First-principles data

At the DFT-r2SCAN level, Hf7As4 in C2/m, No. 12 shows a bulk modulus of 145 GPa.
According to r2SCAN+rVV10, ordered Ba0.2Ca0.8Te in C2/m, No. 12 has a gap slope with pressure of -69.0 meV/GPa, a calculated gap slope with log volume of 2.69 eV, a calculated least direct gap slope with log volume of 1.81 eV and a hydrostatic bulk modulus of 39.0 GPa.
At the DFT-r2SCAN level, Hf6IrAl2 in P-62m, No. 189 shows an interband ε2 (0.5 eV) of 55, an interband ε2 (0.75 eV) of 33, an interband ε2 (1 eV) of 22, an interband ε2 (1.25 eV) of 22, an interband ε2 (1.5 eV) of 20 and an interband ε2 (2 eV) of 17.
According to r2SCAN+rVV10, Ca8As5Se in I-4, No. 82 has an elastic constant (C11) of 104 GPa, an elastic constant (C12) of 24.6 GPa, an elastic constant (C13) of 23.6 GPa, an elastic constant (C33) of 102 GPa, an elastic constant (C44) of 23.4 GPa and an elastic constant (C66) of 24.8 GPa.
At the DFT-r2SCAN level, VCo5Ir6 in Immm, No. 71 shows a sizes of spin moments (with spin-orbit coupling, V) of 0.28 μB and a sizes of spin moments (with spin-orbit coupling, Ir) of 0.13 μB.
Measurements on Mg0.5Zn0.5O (alloy, P63mc) find a band gap of 4.5 eV (film). According to DFT-HSE06, ordered Mg0.5Zn0.5O in Pna21, No. 33 has a calculated least direct gap of 3.89 eV and a calculated band gap with spin-orbit coupling of 3.88 eV.
At the DFT-r2SCAN level, LaPtGe3 in I4mm, No. 107 shows an absorption of a small sphere in water (400 to 700 nm) of 11 μm²/μm³ and an absorption of a small sphere in water (700 to 1350 nm) of 4.1 μm²/μm³.
At the DFT-r2SCAN level, KIn5S8 in C2/m, No. 12 shows a formation energy of -0.88 eV per atom.
According to DFT-r2SCAN, CaTiN2 in R-3m, No. 166 has a mean electron effective mass of 0.35 electron masses.
At the DFT-HSE06 level, CaAm2(BO3)2 in C2/m, No. 12 shows a calculated least direct gap of 0.96 eV.
At the r2SCAN+rVV10 level, CH6F6N3P in R-3m, No. 166 shows a bulk over shear modulus of 2.41, a longitudinal sound speed of 3.89 km/s, a transverse sound speed of 2.01 km/s, a mean sound speed of 2.25 km/s, a Debye temperature of 324 K and a minimum lattice thermal conductivity of 1.0 W/(m K).
At the r2SCAN+rVV10 level, RaBrF in P4/nmm, No. 129 shows an electron mass (in the ab plane) of 0.39 m_e and an electron mass (along c) of 0.70 m_e.
According to DFT-r2SCAN, La3Pd4 in Cmcm, No. 63 has a colour CIELAB (L*) of 72, a colour CIELAB (a*) of 5, a colour CIELAB (b*) of 4 and a colour CIELAB (C*) of 7.
At the r2SCAN+rVV10 level, CuMo6Te6 in C2/m, No. 12 shows a nearest neighbours (Cu–Te) of 2.63 Å, a nearest neighbours (Mo–Mo) of 2.63 Å and a nearest neighbours (Mo–Te) of 2.80 Å.
At the DFT-r2SCAN level, Ca2HfTaAs4 in P2/m, No. 10 shows a volume of 21.9 Å³ per atom.
At the r2SCAN+U level, Ba2Cu3O4F2 in I4/mmm, No. 139 shows an electrons per atom (filled shells, Ba 5p) of 5.9, a band centre from the valence band top (filled shells, Ba 5p) of -12.26 eV, an electrons per atom (filled shells, Cu 3d) of 9.2, a band centre from the valence band top (filled shells, Cu 3d) of -4.23 eV, an electrons per atom (filled shells, O 2p) of 5.2 and a band centre from the valence band top (filled shells, O 2p) of -3.37 eV.